Computed values

[GGA-PBEsol] Ru2PtAg (space group R3m), (11-20) surface plane, 8.1-Å-thick slab: workfunction = 4.69 eV
[r²SCAN] tetragonal lanthanum vanadate, Na-on-vanadium substitution, 1 in every 6 substituted (remark: doubtful: two programs disagree under PBEsol): net spin magnetization integrated over the cell = 2 Bohr magnetons, highest spin moment of any atom = 0.621 Bohr magnetons
[PET-OMat-S (machine-learned potential)] HfSeH2 (space group R3m), neutral H vacancy (site 1 of 2), 32-atom cell, μi = μi(pure element): defect formation enthalpy ΔHf = 0.57 eV
[SCAN] silver zinc tin sulfide (space group I-42m): computed widest DOS gap near the Fermi level EF = 0.590 eV, computed gap between the highest occupied and lowest unoccupied levels = 0.590 eV
[r²SCAN] Zr8Zn3CdO2 (space group P1): crystal density = 7.043 g/cc, mean nearest-neighbor separation = 2.359 Å, unit-cell parameter a = 5.906 Å, unit cell dimension b = 6.756 Å, lattice constant c = 6.896 Å, ⟨dNN⟩ for Zn = 2.535 Å
[HSE] Cu2AlBS4 (space group I-4), (100) surface plane, 10.1-Å-thick slab: surface formation energy = 1.10 J/m2
[GGA-PBEsol] AgZnVO4 (space group I-4): K0 = 64 GPa
[rVV10] HfTaSnSe6 (space group Cm), two-dimensional crystal, 1L: density of states N(E) averaged over approximately EF ± 0.2 eV = 0.293 states/eV per atom
[optB88-vdW] FeIr2Rh (space group Pmm2), (110) surface plane, 6.5-Å-thick slab (remark: not the ground state): total magnetic moment per atom = 0.66 Bohr magnetons per atom
[LDA] CsTl4I5 (space group Immm), (010) surface, 10.6 Å film: electron affinity (EA) = 2.79 eV
[HSE] BaScP (space group P4/nmm): density of states N(E) averaged over approximately EF ± 0.2 eV = 0.518 states/eV per atom
[GGA-PBEsol] platinum silicide (space group I4/mcm), (100) surface plane, 8.2-Å-thick slab: computed electronic band gap = 0.00 eV [experiment: bulk PtSi (phase not stated): band gap = 0 eV (metallic, no gap)]
[r²SCAN] Ta2WV3C6 (space group P-1), Ti substituting for V (site 2 of 2), 1 in 6: density of states N(E) averaged over approximately EF ± 0.4 eV = 0.396 states/eV per atom
[r2SCAN+D3(BJ)-ATM] YZn2Ga2 (space group I4/mmm), (100) surface plane, 8.1-Å-thick slab: density of states N(E) averaged over approximately EF ± 0.2 eV = 0.361 states/eV per atom
[PET-OMAD-S (machine-learned potential)] Ta2CN (space group Cmc2_1), (110) surface plane, 4.1-Å-thick slab: surface formation energy = 2.73 J/m2
[SevenNet-0+D3(BJ) (machine-learned potential)] In6PSb5 (space group C2): G_VRH = 11.16 GPa, polycrystalline Young's modulus (Hill) = 30.84 GPa, VRH Poisson's ratio = 0.381, estimated Vickers hardness (empirical correlation) = 1.686 GPa, polycrystalline longitudinal elastic wave velocity vl = 3.248 km/s, transverse wave speed cT in a polycrystalline solid = 1.423 km/s
[rMS-RPBEl] Ca3Mg4 (space group P63/m), (0001) surface, 10.9 Å film: workfunction = 3.11 eV
[HSE06+D3(BJ)] AgSe2NbO7 (space group Cmcm): computed widest DOS gap near the Fermi level EF = 3.081 eV, computed gap between the highest occupied and lowest unoccupied levels = 3.081 eV [experiment: band gap = 3.12 eV (powder, 295 K, diffuse reflectance)]
[PET-OMat-S (machine-learned potential)] Mg2Cu3Ga (space group P6_3/mmc): G_VRH = 50.42 GPa, polycrystalline Young's modulus (Hill) = 127.3 GPa, stiffness matrix element C11 = 164.2 GPa, stiffness matrix element C12 = 52.76 GPa, stiffness matrix element C13 = 51.24 GPa, stiffness matrix element C33 = 166.2 GPa
[r²SCAN] Hf3Si2 (space group P4/mbm), Ga-on-Hf substitution (4-fold site), 1 in every 18 substituted: energy of substitution = 1.45 eV
[N12-SX] Mg4VO5 (space group I4/m), (001) surface plane, 8.5-Å-thick slab (remark: not the ground state): computed electronic band gap = 1.31 eV
[MEAM (force field)] V8Ni (space group I4/mmm), (100) surface plane, 13.0-Å-thick slab: surface formation energy = 2.59 J/m2
[vdW-DF3-opt1] SrRuPF (space group P4/nmm), (100) surface plane, 10.0-Å-thick slab: density of states N(E) averaged over approximately EF ± 0.2 eV = 0.289 states/eV per atom
[r²SCAN] tetragonal yttrium dicarbide (space group I4/mmm): unit-cell parameter a = 3.674 Å, lattice constant c = 6.189 Å [experiment: a = 3.664, c = 6.169 Å (CaC2 type, 297 K, neutron diffraction)]